Computed values

cubic Al<sub>4</sub>P<sub>3</sub>N (#221)
functional: HISS
density of states within about 0.4 eV of the Fermi energy: 0.159 states/eV per atom
G<sub>H</sub>: 92.87 GPa
Young's modulus E in the Hill approximation: 228.5 GPa
maximum zone-centre vibrational frequency of the computational cell: 412.4 1/cm
Poisson's ratio ν<sub>H</sub> in the Hill approximation: 0.230
polycrystalline P-wave velocity: 9.117 km s⁻¹

hexagonal sodium phosphide (#194)
functional: TPSSh
calculated direct gap E<sub>g</sub>,dir: 1.019 eV

cubic In<sub>4</sub>Au<sub>4</sub>BiSb<sub>3</sub> (#215)
functional: HSE06
c<sub>11</sub>: 91.85 GPa
c<sub>12</sub>: 63.82 GPa
c<sub>44</sub>: -10.76 GPa

Ba2TiSnO6 (Fm-3m), at 3 GPa
functional: HSE06
calculated energy gap: 4.74 eV

hexagonal tungsten disilicide
functional: N12
atomic volume: 13.4 Å^3/atom
lab value: WSi2 (I4/mmm): volume = 13.48 Å³/atom (diffraction)

monoclinic Ba<sub>2</sub>SrZn<sub>3</sub>O<sub>6</sub> (#5)
functional: rigid-ion Morse (force field)
atomic volume: 16.4 Å^3/atom

trigonal Na<sub>3</sub>ClF<sub>2</sub> (#164)
functional: LDA
remark: doubtful
orientationally averaged effective hole mass (harmonic average): 1.035 m_0

Mo2WRu3Ni6 (C2/m)
functional: r2SCAN
a-axis length: 9.137 angstrom
b-axis length: 5.136 angstrom
unit cell dimension c: 6.372 angstrom
calculated density: 11.46 g cm⁻³
⟨d<sub>NN</sub>⟩: 2.561 angstrom
∠(a, c) of the conventional cell: 92.21 degrees

monoclinic Hg<sub>5</sub>Se<sub>3</sub>Te<sub>2</sub> (#12)
functional: r2SCAN+SOC
remark: doubtful: it includes the strain energy of another functional's geometry
formation enthalpy: -0.12 eV per atom

MoSi2-type Ti<sub>2</sub>Pd, -1.5% [100] uniaxial strain
functional: r2SCAN
lowest optical-branch frequency at the BZ center (negative for an imaginary mode): 151.7 1/cm

corundum-type vanadium sesquioxide, +2.4% strain along the [0001] axis, no transverse cell relaxation
functional: SevenNet-0 (machine-learned potential)
remark: without LO-TO splitting
highest phonon wavenumber at q = 0 (without LO–TO splitting): 598 1/cm

orthorhombic SrCa<sub>3</sub>S<sub>4</sub> (#65)
functional: r2SCAN
total (electronic + ionic) dielectric constant: 11.0